{"formula": "MnWO4", "sg": "P2/c", "xc": "DFT-LDA", "compression modulus [GPa]": 149, "lab value": "bulk modulus 131 GPa (single crystal, high-pressure single-crystal diffraction of Macavei and Schulz)"}
{"formula": "ilmenite-type MgTiO₃", "xc": "optB86b-vdW, under hydrostatic pressure", "compression modulus [GPa]": 168, "lab value": "bulk modulus 161 GPa (single crystal, high-pressure single-crystal X-ray diffraction)"}
{"formula": "EuTiO₃", "sg": "Pm3̄m, No. 221", "xc": "DFT-LDA", "compression modulus [GPa]": 211, "lab value": "bulk modulus 180.9 GPa (cubic perovskite, powder, 300 K, high-pressure x-ray diffraction)"}
{"formula": "Nb₂CAs MAX phase", "xc": "HSE06+D3", "compression modulus [GPa]": 251, "lab value": "bulk modulus 224 GPa (MAX phase)"}